Compound; Symmetry; System; Theory; Remark; Result; experimental value
HfRh4Zn2Al; P4/mmm, no. 123; In incorporated on the Al sublattice, 1 in 4; r2SCAN; -; "unit cell dimension a 4.317 Å; c 6.163 Å; ⟨d_NN⟩ (dopant site, 8-fold coordination) 2.673 Å; ΔV_atom/V_atom 1.475 %"; -
Sn4Ge3Si9; Pm; -; r2SCAN; -; "unit cell dimension a 7.079 Å; unit-cell edge length b 4.074 Å; c 13.46 Å"; -
Ir2ZnGa; P4/mmm, no. 123; -; r2SCAN; -; "unit cell dimension a 3.009 Å; c 6.022 Å"; -
WMoCuAl5; P4/mmm, no. 123; -; r2SCAN; -; "unit cell dimension a 3.754 Å; c 8.219 Å"; -
Ga2TeSe; P-1, no. 2; Ge incorporated on the Ga sublattice (site 3 of 4), 1 in 16; rVV10; -; "unit cell dimension a 4.042 Å; unit-cell edge length b 6.931 Å; c 16.96 Å; ⟨d_NN⟩ (dopant site, 4-fold coordination) 2.630 Å; ΔV_atom/V_atom 0.386 %"; -
cubic Pu3Ga; -; -; PBEsol; not the ground state; "unit cell dimension a 4.441 Å; density 15.20 g/cm³; average nearest-neighbor distance 3.140 Å; smallest interatomic separation 3.140 Å"; a = 4.505 Å (β (high temperature), partially ordered AuCu3 type), density = 14.29 g/cm³ (β (high temperature), partially ordered AuCu3 type, X-ray)
SnSi3C2Ge2; Pm, no. 6; -; r2SCAN; -; "unit cell dimension a 6.279 Å; unit-cell edge length b 3.604 Å; c 12.00 Å"; -
K2PbZrTe4; P2/m; -; r2SCAN; -; "unit cell dimension a 7.934 Å; unit-cell edge length b 4.424 Å; c 8.451 Å"; -
Sc8CN3; R-3m, no. 166; Ta incorporated on the Sc sublattice (next to 3 N), 1 in 16; r2SCAN; -; "unit cell dimension a 6.480 Å; c 15.98 Å; ⟨d_NN⟩ (dopant site, 3-fold coordination) 2.171 Å; ΔV_atom/V_atom -1.714 %"; -
Si7C3; Cm, no. 8; Bi incorporated on the Si sublattice (site 4 of 7), 1 in 21; r2SCAN; -; "unit cell dimension a 11.25 Å; unit-cell edge length b 3.425 Å; c 8.583 Å; ⟨d_NN⟩ (dopant site, 2-fold coordination) 2.491 Å; ΔV_atom/V_atom 4.070 %"; -
hexagonal GaTe; -; Bi incorporated on the Ga sublattice, 1 in 16; rVV10; -; "unit cell dimension a 4.189 Å; c 17.04 Å; ⟨d_NN⟩ (dopant site, 4-fold coordination) 3.001 Å; ΔV_atom/V_atom 1.772 %"; -
Zn2SiO4; I-42d, no. 122; W incorporated on the Si sublattice, 1 in 4; r2SCAN; -; "unit cell dimension a 7.046 Å; c 6.661 Å; ⟨d_NN⟩ (dopant site, 4-fold coordination) 1.911 Å; ΔV_atom/V_atom 4.394 %"; -
ThRh2B2C; I4/mmm, no. 139; -; r2SCAN; -; "unit cell dimension a 3.868 Å; c 10.21 Å"; -
NiNb2S4Se2; C2/m; -; r²SCAN+D3(BJ); -; "unit cell dimension a 12.09 Å; unit-cell edge length b 3.313 Å; c 9.833 Å; density 4.993 g/cm³; average nearest-neighbor distance 2.342 Å; conventional unit-cell parameter β 116.4 deg"; -
Ta2NbIr; P4_2/mmc, no. 131; Ag incorporated on the Ir sublattice, 1 in 8; r2SCAN; -; "unit cell dimension a 5.171 Å; c 5.116 Å; ⟨d_NN⟩ (dopant site, 12-fold coordination) 2.919 Å; ΔV_atom/V_atom 0.559 %"; -
Pb5CdSe6; C2/m, no. 12; -; r2SCAN; -; "unit cell dimension a 7.485 Å; unit-cell edge length b 12.91 Å; c 7.492 Å; density 7.900 g/cm³; average nearest-neighbor distance 2.958 Å; conventional unit-cell parameter β 109.6 deg"; -
IrO2; Pa-3, no. 205; Se incorporated on the Ir sublattice, 12.5% Se; r2SCAN; -; "unit cell dimension a 4.896 Å; ⟨d_NN⟩ (dopant site, 6-fold coordination) 2.029 Å; ΔV_atom/V_atom 0.957 %"; -
kesterite Cu2ZnSnS4; -; Pd incorporated on the Sn sublattice, 1 in 4; r2SCAN; -; "unit cell dimension a 5.422 Å; c 10.60 Å; ⟨d_NN⟩ (dopant site, 4-fold coordination) 2.347 Å; ΔV_atom/V_atom -1.756 %"; -
Ca2Cu4Ga3Si; P-4m2, no. 115; -; r2SCAN; -; "unit cell dimension a 4.130 Å; c 10.01 Å"; -
Ba2Pd4Sn3Bi; C222; Sb substituting for Sn (5-fold site), 1 in 9; PBEsol; -; "unit cell dimension a 6.725 Å; unit-cell edge length b 6.715 Å; c 10.74 Å; ⟨d_NN⟩ (dopant site, 5-fold coordination) 2.655 Å; ΔV_atom/V_atom -0.153 %"; -
Ba2MgAg3Zn4; P-4m2, no. 115; -; r2SCAN; -; "unit cell dimension a 4.534 Å; c 11.58 Å"; -
Nb3Zn; Pm-3n, no. 223; -; r2SCAN; -; unit cell dimension a 5.149 Å; -
Fe5Co3B4; Amm2, no. 38; Mn incorporated on the Fe sublattice (next to 4 B, 5 Co and 6 Fe), 1 in 15; PBEsol; -; "unit cell dimension a 6.968 Å; unit-cell edge length b 4.135 Å; c 7.103 Å; ⟨d_NN⟩ (dopant site, 15-fold coordination) 2.444 Å; ΔV_atom/V_atom -0.146 %"; -
SnGe3Si12; P1; -; PBEsol; -; "unit cell dimension a 3.913 Å; unit-cell edge length b 3.913 Å; c 25.75 Å"; -
cementite-type Cr3C; -; -; r2SCAN; -; "unit cell dimension a 5.185 Å; unit-cell edge length b 6.582 Å; c 4.480 Å; density 7.299 g/cm³; average nearest-neighbor distance 2.026 Å; smallest interatomic separation 2.016 Å"; a = 5.12, b = 6.8, c = 4.58 Å (on the paper's own axes)
demicheleite-(Br) (BiSBr); Pnma; -; r²SCAN+D3(BJ); -; "unit cell dimension a 8.233 Å; unit-cell edge length b 4.060 Å; c 9.855 Å"; a = 8.155, b = 4.064, c = 9.86 Å (powder X-ray diffraction, on the paper's own axes)
Ti3Ta2NbRu6; P4mm, no. 99; W incorporated on the Ta sublattice (site 2 of 2), 1 in 4; r2SCAN; -; "unit cell dimension a 4.324 Å; c 9.615 Å; ⟨d_NN⟩ (dopant site, 8-fold coordination) 2.751 Å; ΔV_atom/V_atom -0.583 %"; -
AuGaTe2; P1; -; r²SCAN+D3(BJ); -; "unit cell dimension a 4.337 Å; unit-cell edge length b 7.527 Å; c 8.188 Å"; -
Pb4Sn3S7; C2, no. 5; -; PBEsol; -; "unit cell dimension a 7.133 Å; unit-cell edge length b 28.89 Å; c 4.118 Å"; -
Sc2C; P-3m1; -; r2SCAN; -; "unit cell dimension a 3.323 Å; c 5.662 Å"; -
YNiCuZn; R3m; -; r2SCAN; -; "unit cell dimension a 4.153 Å; c 13.55 Å; density 6.807 g/cm³; average nearest-neighbor distance 2.516 Å; smallest interatomic separation 2.426 Å"; -
Li2CoCrO4; P2/m, no. 10; -; PBEsol; -; "unit cell dimension a 4.905 Å; unit-cell edge length b 2.828 Å; c 4.996 Å"; -